r2SCAN+rVV10 run on NaAgSb2 (Cmcm) finished: density ρ = 5.76 g/cm³, formation energy ΔE_cp relative to the most competing phases = 116 meV atom⁻¹, cohesion energy = 2.57 eV atom⁻¹, N(E_F) = 0.27 per eV per atom
r2SCAN run on CaAl2Si2-type BaCd2As2 (P-3m1) finished: shear modulus μ = 30 GPa, Young's modulus (Y) = 75 GPa
HSE06 run on silver palladium selenide (AgPd2Se3) (P-3m1) finished: calculated energy band gap = 0.16 eV
r2SCAN run on Ac-Au compound AcAu (Cmcm), no spin finished: formation energy = -0.90 eV atom⁻¹
r2SCAN+rVV10 run on barium niobium oxide (Ba3Nb5O15) (P4/mbm) finished: density ρ = 5.86 g/cm³, formation energy ΔE_cp relative to the most competing phases = 1 meV atom⁻¹, cohesion energy = 6.80 eV atom⁻¹, N(E_F) = 0.11 per eV per atom
HSE06+D3 run on (NH4)2TeBr6 (Fm-3m) finished: calculated energy band gap = 2.34 eV
r2SCAN run on rubidium dysprosium zinc telluride (RbDyZnTe3) (Cmcm), (100) surface, atoms: as cut (remark: 4f levels left out) finished: semilocal ionization energy = 4.48 eV, electron affinity χ from a semilocal functional = 2.73 eV
a learned potential, on a structure that the potential relaxed and DFT didn't run on Li9Sc26Ru18 (Cm) finished: equilibrium volume V_0 from ML force field relaxation only (no DFT relaxation) = 18.42 Å3/atom, MLIP formation energy (MLIP-relaxed structure, no DFT relaxation) = -0.376 eV atom⁻¹, MLIP energy above competing phases (MLIP-relaxed structure, no DFT relaxation) = 70 meV atom⁻¹
r2SCAN run on Ca-Au compound CaAu5 (F-43m) finished: K_0 = 114 GPa
r2SCAN run on hafnium zirconium nitride (Hf3ZrN4) (P6_3/mmc) finished: V/N = 11.7 Å3/atom
r2SCAN+rVV10 run on pyrophanite (MnTiO3) finished: γ (most stable face and termination) = 1.13 J m⁻²
LDA run on vanadium gallium carbide (V5Ga2C3) (R-3m) finished: K_0 = 221 GPa
r2SCAN run on Ca3Ni4Si4N3 (I4/mmm) finished: net spin moment = 0.00 μB per atom
r2SCAN run on beta-Pb3V2O8 finished: K_0 = 49 GPa
r2SCAN run on NaSbO2 (C2/c) finished: net spin moment = 0.00 μB per atom
r2SCAN run on Ag2TeO3 (P2_1/c) finished: V/N = 15.3 Å3/atom [observed: volume 15.13 Å³/atom (diffraction)]